Crystal; Symmetry; Case; measured; Method; V/N [A^3/atom]
D019 Ti3Sn; -; (0001) in-plane biaxial strain of -1%; -; PET-OMAD-S (machine-learned potential); 17.1
orthorhombic Mg3 N3 Nb1; Cmcm; -; -; DFT-PBEsol; 12.9
trigonal C8 Si5 V3; P3m1; -; -; DFT-PBEsol; 10.7
monoclinic Al1 Bi2 I1 S4; C2/m; (001) in-plane biaxial strain of -2%; -; PET-MAD-S 1.6 (machine-learned potential); 25.5
α-tungsten monoboride; I4_1/amd; (110) in-plane biaxial strain of +0.5%; unstrained WB (I41/amd): volume = 10.27 Å³/atom (diffraction); PET-OMat-S (machine-learned potential); 10.6
monoclinic ordered Ba0.5Sr2.5Au2Zn2As4; C2/m; under 1.5 GPa; -; DFT-r2SCAN; 23.8
cubic Mo9 Ta3 W4; Pm-3m; (110) in-plane biaxial strain of +0.8%; -; DFT-r2SCAN; 16.2
cubic Ag1 F6 Na1 V1; F-43m; -; -; DFT-PBEsol; 16.3
Co5Ir2; C2/m; -; -; PET-OMat-S (machine-learned potential); 11.8
cubic Ba1 Co1 H6 Na1; F-43m; -; -; WC; 11.8
hexagonal ordered Cu5Al0.5In0.5; P-62m; -; -; MACE-MPA-0 (machine-learned potential); 12.9
trigonal C3 Si2 Ta1; P3m1; under 6 GPa; -; DFT-PBEsol; 11.2
MnFe3Ga4; P4/mmm; -; -; DFT-PBEsol; 11.9
tetragonal As2 La2 O2 Ti1 Zn1; P-4m2; -0.75% uniaxial strain parallel to [100]; -; DFT-HSE06; 19.1
monoclinic ordered Ga0.4Al0.6As0.2Sb0.8; Cm; +1% uniaxial strain parallel to [010]; -; DFT-r2SCAN; 28.1
cubic argon (Ar); Fm-3m; under 4 GPa; -; HSE06+D3; 27.4
monoclinic Ba3 Ge3 Pb2 Sb1 Sr3; C2; (010) in-plane biaxial strain of +2%; -; DFT-PBEsol; 34.3
HfVMoGa4; I-4m2; -; -; LDA+SOC; 14.9
MoCo2Al; Fm-3m; -; -; EAM (force field); 13.7
orthorhombic thiophosphoryl fluoride (PSF3); Pmn2_1; under 8 GPa; -; PET-MAD-S 1.6+D3(BJ) (machine-learned potential); 13.3
tetragonal Mn2 Se4 Si1; I-42m; -; -; DFT (LDA); 23.1
monoclinic Ba1 Cu1 Se3 Sn1; P2_1/m; -; -; DFT-PBEsol; 26.2
monoclinic Hf1 Nb1 S8 Sn2; C2/m; -; -; DFT-r2SCAN; 23.4
tetragonal Mo4 Ti3; I4/mmm; (001) in-plane biaxial strain of +1.6%; -; DFT-r2SCAN; 16.3
tetragonal F2 I4 K2 Pb1; I4/mmm; -; -; DFT-HSE06; 36.9
TiMoRu2; P4/mmm; +1.6% biaxial strain in the (100) plane; -; PET-MAD-S 1.6 (machine-learned potential); 14.9
Cd3Zn2S5; I-4m2; -; -; PET-OMAD-S (machine-learned potential); 22.4
orthorhombic Ba2 Bi1 Hg1 Sb1; Cmc2_1; (001) in-plane biaxial strain of -0.75%; -; SevenNet-l3i5 (machine-learned potential); 40.7
orthorhombic Cr1 N3 Nb3; Immm; -; -; DFT-PBEsol; 10.9
orthorhombic F1 Ge1 I3; Pnma; under 4.5 GPa; -; r²SCAN+D3(BJ); 29.6
orthorhombic La2 Li1 Mg4 Pt1; Amm2; -; -; DFT-PBEsol; 23.8
rhombohedral Ag1 I6 In2 Y1; R3; -; -; DFT-r2SCAN; 41.5